DFT results

NH4At (P-43m) was studied in SG4, where its calculated smallest valence-to-conduction band gap at the same k-point equals 2.558 eV.
YInSe₃ (P2₁/m) was studied in HSE12, where its calculated smallest valence-to-conduction band gap at the same k-point equals 2.608 eV.
Within evGW0@r2SCAN, a freestanding sheet of TeSe₂ (C2) (1 layer) is found to have a calculated smallest valence-to-conduction band gap at the same k-point of 3.892 eV.
hexagonal barium dibromide(10-10) surface (7.3 Å film) was studied in hybrid DFT (HSE06), where its calculated smallest valence-to-conduction band gap at the same k-point equals 5.794 eV.
Within hybrid DFT (HSE06), InAl₃P₃Sb(11-20) surface (R3m) (6.1 Å film) is found to have a calculated smallest valence-to-conduction band gap at the same k-point of 0.761 eV.
InAl₂NP₂(100) surface (I-4m2) (3.7 Å film) was studied in HISS, where its calculated smallest valence-to-conduction band gap at the same k-point equals 1.986 eV.
The (001) surface of Ge2Si3 (C2/c) (9.3 Å film, hydrogen-capped) was studied in hybrid DFT (HSE06), where its calculated smallest valence-to-conduction band gap at the same k-point equals 2.520 eV and its surface formation energy with respect to the bulk and H₂ molecules equals 0.259 J/m^2.
Within hybrid DFT (HSE06), a freestanding sheet of germanium(II) telluride (P3m1) (2 layers) is found to have a calculated smallest valence-to-conduction band gap at the same k-point of 2.041 eV.
MgPb₂SSe₂(100) surface (Imm2) (10.2 Å film) was studied in r2SCAN+SOC, where its calculated smallest valence-to-conduction band gap at the same k-point equals 0.221 eV.
Experiment gives GeSe (orthorhombic layered, Pnma) a smallest direct gap of 1.21 eV (300 K, photoreflectance). Within hybrid DFT (HSE06), GeSe (R-3m) is found to have a calculated smallest valence-to-conduction band gap at the same k-point of 0.407 eV.
ScIn₂N₃(010) surface (Immm) (4.6 Å film) was studied in DFT-PBEsol, where its calculated smallest valence-to-conduction band gap at the same k-point equals 0.649 eV.
A freestanding sheet of SbAsO₃ (P2₁/c) (1 layer) was studied in rVV10, where its calculated smallest valence-to-conduction band gap at the same k-point equals 3.876 eV.
Within hybrid DFT (HSE06), FrCdP(100) surface (P4/nmm) (11.2 Å film) is found to have a calculated smallest valence-to-conduction band gap at the same k-point of 0.727 eV.
Within HISS, HgZnSe₂(010) surface (Cm) (6.2 Å film) is found to have a calculated smallest valence-to-conduction band gap at the same k-point of 2.327 eV.
The (110) surface of RbK2P (Fm-3m) (16.8 Å film) was studied in HISS, where its calculated smallest valence-to-conduction band gap at the same k-point equals 0.993 eV.
Within GW (G0W0@PBE), the (010) surface of NaGaO2 (Pna21) (7.2 Å film) is found to have a calculated smallest valence-to-conduction band gap at the same k-point of 5.274 eV.